Computed values

crystal, symmetry, case, theory, remark, result, experiment
antiperovskite Sc3InN, Pm-3m, -1% uniaxial strain along [111], DFT-PBEsol, -, atomic volume 17.1 Å3/atom, unstrained Sc3InN (Pm-3m): volume 17.60 Å³/atom (diffraction)
AlBN₂, P4̄m2, "+1.5% biaxial strain in the (110) plane, other dimensions held", PET-MAD-S 1.6 (machine-learned potential), -, strain energy 7.050 meV/atom; avg. in-plane stress (+ = tension) 9.079 GPa, -
ScAg₅, P6̄2m, -, r2SCAN+SOC, -, E_form -0.11 eV per atom, -
CaCuBiTe3, P21/m, -, DFT (r2SCAN), -, E_form -0.69 eV per atom, -
Sc₄Mn₅RuSn₂, C2/m, -, r2SCAN+rVV10, -, calculated band gap 0.00 eV, -
Li4Sr3SnSiN6, Cm, -, DFT-PBEsol, doubtful, directional harmonic mean hole mass ⟨1/mh*⟩⁻¹ 1.102 mₑ, -
AuBiOTe, Cmme, at 1.5 GPa, PBEsol+D3(BJ), -, electronic DOS in a window of about ±0.2 eV centered on the Fermi energy 0.025 states/eV per atom, -
SnCSi, Imm2, -, DFT (LDA), -, atomic volume 16.3 Å3/atom, -
WRuCo₂, I4̄m2, -, hybrid DFT (HSE06), doubtful, E_form 0.05 eV per atom, -
Na₂ZnSnSeS₃, Cm, -, r2SCAN+D3(BJ), -, calculated band gap 1.48 eV, -
Ir3In, Pm-3m, -, SG4, -, ν (Hill average) 0.344; longitudinal wave speed cL in a polycrystal 4.703 km s⁻¹; aggregate shear-wave velocity VS 2.292 km s⁻¹; θD from elastic constants 309.1 K, -
Al₂InGa₂As₅, Cm, +2.4% biaxial strain in the (010) plane, hybrid DFT (HSE06), -, calculated smallest valence-to-conduction band gap at the same k-point 1.081 eV; strain energy 12.64 meV/atom; avg. in-plane stress (+ = tension) 3.426 GPa, -
Sn₃GeSe₄, Pm, -0.75% uniaxial strain along [010], DFT (r2SCAN), -, calculated smallest valence-to-conduction band gap at the same k-point 1.222 eV, -
CsCl-type CoSi, Pm-3m, -, LAK, -, magnetic moment 0.48 Bohr magnetons per atom, -
Ba₄PTe₂I, I4/mmm, -, PET-OMAD-S (machine-learned potential), -, elastic modulus C44 8.96 GPa; ν (Hill average) 0.270; longitudinal wave speed cL in a polycrystal 3.100 km s⁻¹; aggregate shear-wave velocity VS 1.740 km s⁻¹; θD from elastic constants 167.8 K, -
Cs₂PbMnBr₆, P3̄m1, -, r2SCAN+rVV10, -, largest single-site spin moment (m_max) 4.610 Bohr magnetons, -